formula & space group & system & theory & remark & result & experimental value \\
\hline
LiCuV2O4 & Imma & - & PBE+U & - & largest spin moment on one atom 2.380 μB & - \\
HfSiO4 & Cmmm & -1.2% biaxial strain in the (100) plane & PBE & without LO-TO splitting & highest zone-center phonon 854 cm-1 & unstrained HfSiO4 (I41/amd): highest zone-centre phonon 1022 cm⁻¹ (powder, Raman spectroscopy) \\
HfSSe & P-3m1 & at 2 GPa & rev-vdW-DF2 & doubtful: the gap is so narrow that the bands may be crossed or inverted & calculated smallest direct gap 0.936 eV & - \\
YScTa$_{2}$O$_{8}$ & P2, monoclinic & +1% biaxial strain in the (001) plane & PBEsol & - & energy relative to the unstrained cell 1.677 meV/atom; mean in-plane stress, positive in tension 2.506 GPa & - \\
ferroelectric NaNO$_{2}$ & - & +0.8% uniaxial strain along [001] & MACE-MPA-0+D3(BJ) (machine-learned potential) & - & volume 13.4 Å³/atom & unstrained NaNO2 (Imm2): volume 13.00 Å³/atom (30 K, diffraction) \\
NiSi2 & Fm-3m & - & MACE-MPA-0 (machine-learned potential) & - & lowest optical phonon at the zone centre (negative if imaginary) 262.5 cm⁻¹ & - \\
LiAgH2O2 & Pm & - & PBE & - & mean distance from the Li site to its 7 nearest neighbours 2.302 Å & - \\
BaCaRu$_{2}$O$_{6}$ & P4/mmm, tetragonal & at 10 GPa & PBEsol & - & magnetic moment 0.32 μB/atom & - \\
SiGe & P3m1, trigonal & +1% biaxial strain in the (0001) plane & GFN1-xTB (tight binding) & without LO-TO splitting & highest zone-center phonon 416 cm-1 & Si0.5Ge0.5 (diamond-type random alloy, Fd-3m): highest zone-centre phonon 490 cm⁻¹ (film, 300 K, Raman scattering) \\
Ni$_{6}$Ge$_{2}$P & P$\bar{6}$2m, hexagonal & +2% biaxial strain in the (0001) plane, other dimensions held & r2SCAN & - & density of states within about 0.2 eV of the Fermi level 0.227 states/eV per atom & - \\
Nb$_{3}$W$_{3}$C$_{5}$ & Cm, monoclinic & +0.8% uniaxial strain along [100] & PW91 & - & density of states within about 0.4 eV of the Fermi level 0.418 states/eV per atom & - \\
Ru$_{3}$CN$_{2}$ & Amm2, orthorhombic & - & r2SCAN & - & density 8.894 g/cm³; mean distance to the nearest neighbour 1.963 Å; lattice constant a 2.730 Å; lattice constant b 9.700 Å; lattice constant c 4.841 Å; mean distance from the Ru site to its first shell of neighbours 2.110 Å & - \\
MgZn$_{5}$O$_{6}$ & P3m1, trigonal & +2% biaxial strain in the (0001) plane & PBE & - & lattice constant a 3.357 Å; lattice constant c 15.51 Å; density 4.906 g/cm³; mean distance to the nearest neighbour 2.017 Å; shortest distance from Mg to its first shell of neighbours 2.006 Å; longest distance from Mg to its first shell of neighbours 2.008 Å & - \\
SnGeCS & R3m, rhombohedral & - & PBE & - & density of states within about 0.2 eV of the Fermi level 0.274 states/eV per atom; mean Fermi velocity 7.057 10⁵ m/s & - \\
Rh$_{3}$Si$_{2}$ & P$\bar{3}$m1, trigonal & +2% biaxial strain in the (0001) plane & r2SCAN & - & lowest optical phonon at the zone centre (negative if imaginary) 164.4 cm⁻¹ & - \\
GeSi$_{4}$C$_{5}$ & P3m1, trigonal & on the lattice of HfSi4C5 & PBEsol & - & mean distance to the nearest neighbour 1.935 Å; mean distance from the Ge site to its 4 nearest neighbours 1.987 Å & - \\
Hf3TiO8 & P-43m & - & PBE0 & - & calculated band gap 5.79 eV & - \\
In$_{4}$PSb$_{3}$ & P3m1, trigonal & -0.8% biaxial strain in the (0001) plane & PBEsol & - & volume 31.9 Å³/atom & - \\
BaSnZr$_{2}$O$_{6}$ & Cmcm, orthorhombic & - & MS2 & - & calculated band gap 2.53 eV & - \\
Y$_{2}$Sc$_{3}$N$_{5}$ & R$\bar{3}$m, rhombohedral & -2.25% biaxial strain in the (10-10) plane, other dimensions held & PBEsol & - & energy relative to the unstrained cell 20.35 meV/atom; mean in-plane stress, positive in tension -12.02 GPa & - \\
Cd$_{2}$ZnS$_{3}$ & I$\bar{4}$m2, tetragonal & +2% uniaxial strain along [100] & r2SCAN & - & lattice constant c 17.10 Å; density 4.553 g/cm³; mean distance to the nearest neighbour 2.453 Å; shortest distance from Cd to its first shell of neighbours 2.536 Å; longest distance from Cd to its first shell of neighbours 2.541 Å; mean transverse strain -0.677 % & - \\
Nb$_{2}$TeSe & P3m1, trigonal & - & rVV10 & - & volume 21.9 Å³/atom & - \\
9R-BaMnO$_{3}$ & R$\bar{3}$m, rhombohedral & - & LDA+U & not the ground state & largest spin moment on one atom 2.964 μB & BaMnO3 (P63/mmc): ordered moment 1.31 μB (for Mn, 1.7 K, neutron powder diffraction) \\
ZrHfO$_{4}$ & P2/c, monoclinic & - & PET-MAD-S 1.6 (machine-learned potential) & - & volume 14.2 Å³/atom & - \\